Calculations on BaPt$_{2}$O$_{4}$ (barium platinum oxide) (No. 2) with r²SCAN yield a calculated density of 9.75 g/cm³, an energy of cohesion of 4.96 eV/atom and a N(E$_{F}$) of 0.318 per eV per atom.
Calculations on intermetallic BaCdSn (No. 189) with r²SCAN yield a mean atomic volume of 32.5 Å³/atom.
With r²SCAN, we obtain for CaNbO2F3 (Cc) a net magnetic moment μ of 0.00 μ_B/atom.
With r²SCAN, we obtain for intermetallic Li$_{2}$ZnAl (No. 225) a width of the photon-energy interval showing hyperbolic behaviour of 0.00 eV, a chroma C* of 9, a L* of 88, a red–green coordinate a* of -4, a b* component in CIE L*a*b* color space of -8 and a minimum plasma energy over polarizations of 8.35 eV.
With GGA-PBEsol, we obtain for intermetallic LuPdGa$_{2}$ (No. 63) a phonon-limited (1/ρ)(dρ/dT) at T = 300 K of 0.35 % per K.
With r²SCAN, we obtain for ScMoB$_{4}$ (scandium molybdenum boride) (No. 71) a calculated band gap of 0.00 eV.
Calculations on Pb$_{2}$TeI$_{2}$ (No. 156) with vdW-DF3-opt2 yield a net magnetic moment μ of 0.00 μ_B/atom.
Calculations on Ti2FeRu (Fm-3m) with GGA-PBEsol yield a mean atomic volume of 13.3 Å³/atom.
Calculations on BaCaNCl (No. 160) with r²SCAN+rVV10 yield a calculated band gap of 1.93 eV.
With HSE, we obtain for CsSnBrCl2 (P21/c) a calculated band gap of 3.90 eV. In experiments on CsSnBrCl2 (alloy, Pm-3m), the band gap is 2.42 eV (diffuse reflectance).
Calculations on zirconium tetrachloride (No. 14) with r²SCAN+D4 yield a lowest optic-mode frequency ω$_{opt}$,min of 26 1/cm, a max. Gamma-point phonon frequency (incl. LO/TO splitting) of 435 1/cm, a total width Δω of the hyperbolic spectral ranges of 252 1/cm and a lowest polar transverse optical phonon frequency ω$_{TO}$ of 26 1/cm.
With r²SCAN+rVV10, we obtain for Rb$_{3}$Hg$_{3}$Cl$_{5}$ (rubidium mercury chloride) (No. 10) a mean atomic volume of 34.5 Å³/atom.
With r²SCAN+rVV10, we obtain for Cs$_{2}$Te$_{2}$ (cesium telluride) (No. 71) a calculated density of 4.00 g/cm³, a formation energy ΔE$_{cp}$ relative to the most competing phases of 76 meV per atom and an energy of cohesion of 2.67 eV/atom.
With r²SCAN, we obtain for Al2B3O6N (P63mc) a mean atomic volume of 8.4 Å³/atom.
With r²SCAN, we obtain for Ca2NiHg (Cmcm) (remark: the magnetic order is undecided) a largest site-resolved magnetic moment of 0.29 Bohr magnetons, a spontaneous magnetization of 0.00 T, an unsigned degree of spin polarisation at E$_{F}$ of 0.0 % and an energy gain of the FM state over the most stable alternative spin configuration of -0.7 meV per magnetic atom.
With r²SCAN, we obtain for V$_{2}$ReSi$_{6}$ (vanadium rhenium silicide) (No. 21) a net magnetic moment μ of 0.00 μ_B/atom.